Calculated properties

| Formula | Space group | Case | experiment | Functional | Remark | Average volume per atom [Å³ per atom] |
|---|---|---|---|---|---|---|
| anticotunnite Mg2Si | - | under 12 GPa pressure | Mg2Si (Fm-3m) at ambient pressure: volume 21.22 Å³/atom (diffraction) | SOGGA | - | 16.6 |
| RuO4 | C2/c | -1% biaxial strain in the (001) plane | - | BEEF-vdW | - | 17.8 |
| monoclinic Sn5Ge4Si7 | Pm | - | - | PET-MAD-S 1.6 (machine-learned potential) | - | 25.1 |
| trigonal Co3CuAl4 | P3m1 | - | - | rVV10 | - | 13.2 |
| tetragonal Ni5CuGa4 | P4/mmm | - | - | DFT-PBEsol | - | 11.7 |
| tetragonal Li2SrAsP | I4mm | - | - | DFT (r2SCAN) | - | 19.5 |
| rhombohedral MgCd4S3Se2 | R3m | - | - | DFT (r2SCAN) | - | 26.3 |
| rhombohedral NbMo6 | R-3m | - | - | MACE-MPA-0 (machine-learned potential) | - | 16.0 |
| rhombohedral SrP2PtO6 | R-3m | - | - | DFT (LDA) | - | 12.1 |
| monoclinic YAgSn2S4 | P2/m | - | - | DFT (r2SCAN) | - | 23.1 |
| rhombohedral BiIn2FeO6 | R3 | - | - | r2SCAN+rVV10 | not the ground state | 12.8 |
| cubic Y2Ir6B | Fm-3m | ε_biax = +2% in the (001) plane | - | hybrid DFT (HSE06) | - | 15.5 |
| orthorhombic In4GaB2P7 | Imm2 | ε_biax = +3% in the (010) plane | - | DFT-PBEsol | - | 20.8 |
| monoclinic Mg2PdAu3Zn10 | Cm | - | - | DFT-PBEsol | - | 15.5 |
| tetragonal V5IrSi2 | P-4m2 | - | - | DFT (r2SCAN) | - | 12.8 |
| tetragonal HfTi4MoSi4 | P4/m | - | - | MACE-MPA-0 (machine-learned potential) | - | 15.4 |
| trigonal Mg2SiO4 | P-3m1 | - | Mg2SiO4 (Pnma): volume 10.34 Å³/atom (296 K, diffraction) | SevenNet-l3i5+D3(BJ) (machine-learned potential) | - | 10.5 |
| tetragonal Co2ZrSi2 | I4/mmm | ε_biax = +1.5% in the (100) plane | - | DFT-PBEsol | - | 13.4 |
| monoclinic Pd8Zn2Pb | C2/m | - | - | DFT (r2SCAN) | - | 15.4 |
| orthorhombic Mg2Cd3S3Se2 | Imm2 | +0.5% uniaxial deformation along [001] | - | DFT (r2SCAN) | - | 25.6 |
| orthorhombic LaBiIn2O6 | Pmn2_1 | ε_biax = +0.5% in the (010) plane | - | PET-OMAD-S (machine-learned potential) | - | 14.0 |
| TaCr2CN2 | P3m1 | - | - | DFT (r2SCAN) | - | 9.2 |
| tetragonal Ni4Pt4Cu | I4/mmm | ε_biax = +1.5% in the (110) plane | - | DFT-PBEsol | - | 12.9 |
| Co2PdFe4 | I4mm | - | - | DFT-PBEsol | - | 11.6 |
| cubic VNi7 | Fm-3m | - | - | HISS | doubtful | 12.5 |
| TiNb6In | Amm2 | at 6 GPa | - | DFT-PBEsol | - | 17.1 |
| orthorhombic Nb2WTa5 | Imm2 | - | - | MACE-MPA-0 (machine-learned potential) | - | 18.0 |
| 1T-TiTe2 | P-3m1 | ε_biax = -1% in the (11-20) plane | unstrained TiTe2 (P-3m1): volume 26.76 Å³/atom (diffraction) | rVV10 | - | 27.7 |
| monoclinic Pd7Ni3 | C2/m | - | - | MACE-MPA-0 (machine-learned potential) | - | 14.2 |
| orthorhombic Y6Au4AlGa | Cmmm | - | - | r2SCAN+D3(BJ)-ATM | - | 22.9 |
| orthorhombic Cd3Pb2Se5 | Imm2 | - | - | hybrid DFT (HSE06) | - | 32.8 |
| TaPd7 | I4/mmm | -1.5% biaxial strain in the (110) plane | - | DFT (r2SCAN) | - | 14.9 |